DFT results

Calculations on P2O2S [P-3m1] with LAK yield an atomic volume of 16.9 Å³ per atom.

With HSE06 hybrid DFT, we obtain for Cd6S5Te [P3m1] a computed VBM–CBM gap of 0.70 eV.

With PBEsol+D3(BJ), we obtain for BaS3 [Aea2] (remark: without LO-TO splitting) a highest phonon wavenumber at q = 0 (without LO–TO splitting) of 462 cm⁻¹.

Calculations on Mg2B2C [C2/m] with MS1 (remark: doubtful: the cell and its end members may not have kept one structure) yield a mixing energy relative to Mg2C3 and Mg2B3 in the C2/m structure of -105.4 meV per atom.

Calculations on Ca1 Ga2 Pt4 Y1 [P-6m2] with r2SCAN meta-GGA yield a formation energy of -1.01 eV atom⁻¹.

Calculations on Au1 Cs1 F6 [R-3m] (under biaxial strain of +0.5% in the (0001) plane) with r2SCAN meta-GGA yield an atomic volume of 18.7 Å³ per atom.

Calculations on VTa3Nb2C3 [P3m1] with PET-OMat-S (machine-learned potential) yield a Voigt–Reuss–Hill shear modulus of 97.35 GPa, an aggregate Young's modulus Y (VRH) of 255.0 GPa, a single-crystal elastic constant C11 of 408.2 GPa, a single-crystal elastic constant C12 of 125.6 GPa, a single-crystal elastic constant C13 of 131.8 GPa and a single-crystal elastic constant C33 of 417.6 GPa.

With mBEEF, we obtain for Ge2 Hf1 N2 Zr3 [P3m1] an electronic DOS in a window of about ±0.2 eV centered on the Fermi energy of 0.376 states/eV per atom.

Calculations on B2 Lu1 O6 Sc1 [R-3] (uniaxially strained by +1% along [0001]) with HSE06 hybrid DFT (remark: without LO-TO splitting) yield a highest phonon wavenumber at q = 0 (without LO–TO splitting) of 1266 cm⁻¹.

Calculations on Ag1 W5 [Cmmm] (biaxially strained by +2% in the (001) plane, cell otherwise fixed) with MACE-MPA-0 (machine-learned potential) yield a strain energy of 21.57 meV per atom and a half-trace of the in-plane stress tensor (compression negative) of 9.981 GPa.

With PBEsol+U, we obtain for O2 Sr1 Ta1 [C2/m] a computed VBM–CBM gap of 0.00 eV.

Calculations on Ag2 Mn1 S3 Se1 Si1 [Cm] with HSE06 hybrid DFT yield an atomic volume of 22.6 Å³ per atom.

Calculations on Ag3 S4 Ti1 [P-43m] (constrained to the TiAg3Se4 lattice) with HSE06 hybrid DFT yield a computed VBM–CBM gap of 0.00 eV.

Calculations on Sr2Si3GeO10 [P-1] (on the lattice of Ca2Si3GeO10) with DFT (PBEsol) (remark: without LO-TO splitting) yield a highest phonon wavenumber at q = 0 (without LO–TO splitting) of 997 cm⁻¹.

Calculations on HgTe [F-43m] (-3% biaxial strain in the (001) plane) with r2SCAN meta-GGA yield a lowest optical phonon frequency at Γ (imaginary shown as negative) of 102.3 cm⁻¹.

Calculations on Hg1 S2 Sn1 [P4/mmm] with r2SCAN+rVV10 yield a K0 of 71 GPa.

Calculations on cubic perovskite SrSiO3 with DFT-LDA yield an atomic volume of 9.6 Å³ per atom. In the lab, SrSiO3 (C2/c) shows a volume of 14.92 Å³/atom (293 K, diffraction).

Calculations on Al2 As7 Ga3 In2 [R3m] with HISS yield a computed VBM–CBM gap of 1.17 eV.

Calculations on In1 Mg2 Sr1 [F-43m] with DFT-LDA yield a K0 of 38 GPa.

With HSE06+D3(BJ), we obtain for As1 Cd1 I1 Sr1 [R-3m] (under biaxial strain of +1% in the (0001) plane) a computed lowest direct bandgap of 1.473 eV, a strain energy of 1.507 meV per atom and a half-trace of the in-plane stress tensor (compression negative) of 0.772 GPa.

With PET-OMAD-S (machine-learned potential), we obtain for Ag1 P1 S1 [Pnma] a lowest optical phonon frequency at Γ (imaginary shown as negative) of 21.65 cm⁻¹.

Calculations on As2 Cd1 Ge1 [I-42d] (constrained to the ZnGeAs2 lattice) with GW (G0W0@r2SCAN) yield a computed lowest direct bandgap of 1.358 eV. In the lab, unstrained As2 Cd1 Ge1 (I-42d) shows a band gap of 0.57 eV.

With DD-r2SCANH, we obtain for MgSc2SnO6 [R3] (at 8 GPa) a computed VBM–CBM gap of 7.09 eV.

Calculations on Sc1 Sn1 Te1 [P4/nmm] (under biaxial strain of +0.5% in the (001) plane) with DFT (PBEsol) yield an atomic volume of 24.4 Å³ per atom.

Calculations on A15 Fe (biaxially strained by +2.4% in the (001) plane, cell otherwise fixed) with r2SCAN meta-GGA yield a lowest optical phonon frequency at Γ (imaginary shown as negative) of 79.84 cm⁻¹.

Calculations on Cu2SO [Fmmm] with MS1 yield an electronic DOS in a window of about ±0.4 eV centered on the Fermi energy of 0.473 states/eV per atom.

Calculations on As4 B2 Ga3 Sb1 [Imm2] with DFT (PBEsol) (remark: without LO-TO splitting) yield a highest phonon wavenumber at q = 0 (without LO–TO splitting) of 576 cm⁻¹.

Calculations on Cd1 Mg1 Se2 [Cm] with HSE06 hybrid DFT yield a formation energy of -1.09 eV atom⁻¹.

Calculations on Ga2 Hf1 W5 [P-4m2] with PET-OMat-S (machine-learned potential) yield a Voigt–Reuss–Hill shear modulus of 97.37 GPa, an aggregate Young's modulus Y (VRH) of 253.2 GPa, a single-crystal elastic constant C11 of 396.4 GPa, a single-crystal elastic constant C12 of 125.4 GPa, a single-crystal elastic constant C13 of 119.1 GPa and a single-crystal elastic constant C33 of 379.4 GPa.

With r2SCAN meta-GGA, we obtain for Al6 As5 Sb1 [Cm] a formation energy of -0.28 eV atom⁻¹.

With DFT (PBEsol), we obtain for BaCuSn [P63/mmc] a resistivity ρ at 300 K of 35.2 μΩ-cm.

With r2SCAN meta-GGA, we obtain for Ni1 Pd1 Si2 [Pmn21] (constrained to the CoNiSi2 lattice) an average nearest-neighbor distance of 2.251 Å and a mean distance between the palladium site and the 10 closest atoms of 2.474 Å.